tetragonal Co₄Ba₄Si₃Ge (space group I4mm)
functional: PBEsol
volume per atom: 25.1 Å³/atom

tetragonal Au₂SmSi₂ (space group I4/mmm)
functional: r2SCAN
volume per atom: 19.1 Å³/atom

trigonal Cd₆Sr₂BaN₆ (space group P3̄1m)
functional: PBEsol
volume per atom: 16.7 Å³/atom

tetragonal PtY₅Te₄ (space group I4/mmm)
functional: PBEsol
volume per atom: 27.2 Å³/atom

SrCuBiSe3 (space group P21/m)
functional: r2SCAN
volume per atom: 26.6 Å³/atom

AcOH (space group F-43m)
functional: MACE-MPA-0 (machine-learned potential)
volume per atom: 17.2 Å³/atom

orthorhombic Nb₃TaS₈ (space group Immm)
functional: PBEsol
volume per atom: 19.8 Å³/atom

hexagonal SnPdLa (space group P6̄2m)
functional: r²SCAN+SOC
volume per atom: 24.0 Å³/atom

tetragonal In₂Ni₁₂MoV (space group I4/mmm)
functional: r2SCAN
volume per atom: 11.9 Å³/atom

monoclinic Ag₂TeS₃ (space group Cc)
functional: r2SCAN
volume per atom: 23.6 Å³/atom
measured: volume 22.90 Å³/atom (diffraction)

monoclinic As₂O₃ (space group C2)
functional: HSE06+D3
volume per atom: 17.9 Å³/atom
measured: As2O3 (P21/c): volume 15.41 Å³/atom (diffraction)

hexagonal AgScGe (space group P6̄2m)
functional: r2SCAN
volume per atom: 18.4 Å³/atom